DFT results

Within PBEsol, ordered Zn$_{0.2}$Cd$_{0.8}$Se$_{0.2}$S$_{0.2}$Te$_{0.6}$ (Cm, #8) is found to have an energy of mixing from ZnCd4Se2Te3 and ZnCd4S2Te3 in the Cm structure of 4.402 meV/atom.

Within EV93, SbAlTe3 (P21/m) is found to have a calculated band gap of 0.18 eV.

Ti$_{12}$CuNi$_{3}$ (I4/mmm, #139) was studied in PET-OMat-S (machine-learned potential), where its transverse speed of sound in a polycrystal equals 2.911 km/s and its elastic Debye temperature equals 390.7 K.

Tm$_{2}$Pd$_{2}$In (P4/mbm, #127) was studied in PET-OMat-S (machine-learned potential), where its formation energy equals -0.89 eV/atom.

Within MACE-MPA-0 (machine-learned potential), SrAg$_{4}$Zn (P-6m2, #187) is found to have an elastic constant C44 of 20.13 GPa, a Poisson's ratio (Hill average) of 0.326, a longitudinal speed of sound in a polycrystal of 3.305 km/s, a transverse speed of sound in a polycrystal of 1.678 km/s and an elastic Debye temperature of 199.6 K.

Within HSE06, the (11-20) surface of CaNbB$_{4}$ (P6/mmm, #191) (thickness t = 6.2 Å) is found to have a work function of 3.61 eV.

A neutral Ge vacancy (site 6 of 6) in SnGe$_{6}$STe$_{6}$ (Cm, #8) (supercell of 42 atoms) was studied in r2SCAN, where its mean outward shift of the defect site's first shell of neighbours equals 0.147 Å and its largest shift of a host atom equals 0.451 Å.

Within r2SCAN, the (11-20) surface of Ni$_{2}$Ag$_{2}$In$_{5}$Bi (P3m1, #156) (thickness t = 9.0 Å) is found to have a density of states within about 0.2 eV of the Fermi level of 0.436 states/eV per atom.

YAuAgAl (F-43m, #216) was studied in TPSS, where its density of states within about 0.4 eV of the Fermi level equals 0.380 states/eV per atom.

Na$_{3}$LiPtO$_{4}$ (Cm, #8) was studied in r²SCAN+rVV10, where its volume equals 12.4 Å³/atom.

Within PBEsol, Mg$_{6}$In$_{8}$Ga (R-3, #148) is found to have an elastic constant C33 of 60.82 GPa, an elastic constant C44 of 12.57 GPa, a Poisson's ratio (Hill average) of 0.393, a longitudinal speed of sound in a polycrystal of 3.231 km/s, a transverse speed of sound in a polycrystal of 1.357 km/s and an elastic Debye temperature of 159.5 K.

The (100) surface of KNaGdTaO$_{5}$ (P4/nmm, #129) (thickness t = 11.3 Å) was studied in PBEsol, where its electron affinity equals 1.10 eV.

Within PBEsol, AgPd$_{11}$Cu$_{4}$B$_{2}$ (Pm, #6) (two solute atoms near each other) (remark: doubtful: the cell isn't fully relaxed) is found to have a density of states within about 0.4 eV of the Fermi level of 0.538 states/eV per atom and an interaction energy of the pair (negative for attraction) of 0.040 eV.

Pd$_{2}$Au$_{3}$In (Fddd, #70) was studied in MGGAC, where its density of states within about 0.4 eV of the Fermi level equals 0.304 states/eV per atom.

Within MS0, YCu$_{2}$P$_{2}$ (P4/nmm, #129) is found to have a density of states within about 0.4 eV of the Fermi level of 0.230 states/eV per atom.

The neutral S self-interstitial in mercury indium sulfide (I4$_{1}$/amd, #141) (supercell of 28 atoms) was studied in PBEsol+D3(BJ) (remark: doubtful), where its net spin moment of the cell equals 0.110 μB and its largest spin moment on one atom equals 0.031 μB.

Within PBEsol, CoSe2 (Fd-3m) is found to have a volume of 18.2 Å³/atom. Measurements on CoSe2 (Pa-3) find a volume of 16.76 Å³/atom (diffraction).

Within r²SCAN+rVV10, a neutral Fe vacancy in Ba$_{3}$Fe$_{2}$InO$_{9}$ (P-3m1, #164) (supercell of 30 atoms) (remark: doubtful) is found to have a spin polarisation near the Fermi level of -34.21 % and a net spin moment of the cell of 8.406 μB.

Within r²SCAN+D3(BJ), a substitutional As impurity at the Te site in a sheet of MoSeTe (1-in-12 replacement) (remark: doubtful) is found to have a work function of 5.21 eV.

Within HSE06, the (110) surface of Li$_{2}$PtAl (F-43m, #216) (thickness t = 8.5 Å) (remark: doubtful: it includes the strain energy of another functional's geometry) is found to have a surface energy of 1.10 J/m2.

Within PBEsol, the (100) surface of Tl$_{2}$HSBr (P2$_{1}$/m, #11) (thickness t = 18.0 Å) is found to have an electron affinity of 3.14 eV.

Within r2SCAN, stannite-type CZTS is found to have a bulk modulus of 77 GPa. Measurements on Cu2ZnSnS4 (ordered kesterite, I-4) find a bulk modulus of 74 GPa (300 K, high-pressure powder XRD).

A neutral O vacancy (site 2 of 4) in Mg$_{3}$Zn$_{4}$O$_{7}$ (C2, #5) (supercell size: 28 atoms, reference: pure elements) was studied in BEEF-vdW (remark: doubtful: it includes the strain energy of another functional's geometry), where its formation energy equals 4.03 eV.

The (110) surface of B2 cesium hydride (thickness t = 13.1 Å) was studied in WC (remark: doubtful: it includes the strain energy of another functional's geometry), where its surface energy equals 0.18 J/m2.

Li on a lattice site in tungsten (1-in-32 replacement) was studied in PET-OMAD-S (machine-learned potential), where its substitution energy equals 1.69 eV.

Within TASK, Sn substituting for Ti in TiMnTe4 (P-3m1) (1 in 4) (remark: doubtful) is found to have a net spin moment of the cell of 11.8 μB.

CoFe$_{3}$PtNi$_{3}$ (Cm, #8) was studied in r2SCAN, where its density of states within about 0.4 eV of the Fermi level equals 0.783 states/eV per atom, its spin polarisation near the Fermi level equals -63.54 % and its largest spin moment on one atom equals 3.056 μB.

A neutral Ba vacancy (site 1 of 2) in BaWN$_{3}$ (P1, #1) (supercell of 30 atoms) was studied in r2SCAN (remark: doubtful), where its largest spin moment on one atom equals 0.222 μB.

Within HSE06, a substitutional Sc impurity at the Cu site in tetra-auricupride (AuCu) (1-in-16 replacement) (remark: doubtful: it relaxed to a cell whose proportions differ from the given one's by over 8%) is found to have a density of states within about 0.4 eV of the Fermi level of 0.255 states/eV per atom.

Within r2SCAN, a substitutional Ir impurity at the Co site in Ca$_{3}$ScCoO$_{6}$ (R-3c, #167) (1-in-4 replacement) is found to have a lattice constant a of 9.173 Å, a lattice constant c of 10.59 Å, a mean distance from the doped site to its 6 nearest neighbours of 2.049 Å and a change in volume per atom of 1.625 %.

Within LDA, the (010) surface of In3Ga2P5 (Imm2) (10.1 Å film) is found to have an electron affinity of 4.17 eV.

The (001) surface of PdAgF$_{4}$ (P2$_{1}$/c, #14) (thickness t = 8.4 Å) was studied in HSE06 (remark: doubtful: it includes the strain energy of another functional's geometry), where its surface energy equals 0.24 J/m2.